First-principles data

[LDA] strontia (SrO) (Pm-3m, no. 221): volume = 14.0 Å³ per atom [expt.: SrO (Fm-3m): volume = 17.01 Å³/atom (diffraction)]
[PET-OMat-S (machine-learned potential)] trinickel diselenide (Ni3Se2) (Cmcm, no. 63): volume = 14.0 Å³ per atom [expt.: Ni3Se2 (R32): volume = 15.21 Å³/atom (diffraction)]
[PBEsol] Li2PbSnS2Se2 (P2, no. 3), biaxially strained by -1.5% in the (001) plane: volume = 22.8 Å³ per atom
[PBEsol] MnFeCo2Pt6 (P2_1/m, no. 11) (remark: not the ground state): volume = 13.8 Å³ per atom
[PBEsol] AgAlSnSe4 (I-4, no. 82): volume = 26.2 Å³ per atom
[r²SCAN] W5V3 (Cmmm): volume = 14.9 Å³ per atom
[HSE06] NbMoC2 (P-6m2, no. 187): volume = 10.7 Å³ per atom
[r²SCAN] K2MgCoH6 (P-3m1): volume = 13.9 Å³ per atom